## RhBe2 (space group Cmcm)
r²SCAN results
computed band-gap energy: 0.00 eV
experiment: RhBe2 (phase not stated): band gap 0 eV (a metal, no gap)

## NbNiPt (space group Ama2), NM calculation
r²SCAN results
modulus of rigidity: 72 GPa
Young's modulus (Y): 195 GPa

## A15 Nb3Os (space group Pm-3n)
GGA-PBE results
net magnetization: 0.00 μB/atom

## Ba2Si2O5Cl2 (space group R32)
optB86b-vdW results
net magnetization: 0.00 μB/atom

## double half-Heusler Ti2FeNiSb2 (space group I-42d)
HSE results
computed band-gap energy: 1.05 eV

## TiReO4 (space group C2/m)
r²SCAN results
net magnetization: 0.00 μB/atom

## W2Pt4Sb (space group P4/mmm)
r²SCAN results
density: 17.44 g/cm3
decomposition energy (negative if stable): 116 meV atom⁻¹
energy of cohesion: 6.14 eV per atom
DOS at the Fermi level: 0.48 per eV per atom

## PdSi2Se5 (space group Pm)
HSE results
computed E_g (direct): 1.64 eV

## FeSi2 (space group P4/mmm)
r²SCAN results
remark: the magnetic order is undecided
net magnetization: 0.05 μB/atom

## CsAs4O6F (space group P1)
r2SCAN+rVV10 results
computed band-gap energy: 3.20 eV

## BaNH (space group Pnma)
r²SCAN results
V/N: 17.8 A^3/atom

## Cs2Sn2IBr5 (space group P4/mbm)
HSE results
computed E_g (direct): 0.93 eV
experiment: Cs2Sn2IBr5 (alloy, Pm-3m): band gap 1.71 eV (diffuse reflectance)

## CsPb3O6 (space group P-31m)
r²SCAN results
V/N: 22.5 A^3/atom

## CoB2 (space group Pnma), NM calculation
r²SCAN results
ΔH_f: 0.07 eV per atom

## RbRu2O4F3 (space group Cm)
r2SCAN+rVV10 results
maximal altermagnetic spin-splitting energy: 0.21 eV
avg. altermagnetic splitting ΔE_avg: 0.049 eV
energy of the lowest non-altermagnetic order relative to the lowest altermagnetic order: 0.1 meV per magnetic atom

## PuPtAu (space group Imma)
GGA-PBE results
net magnetization: 1.94 μB/atom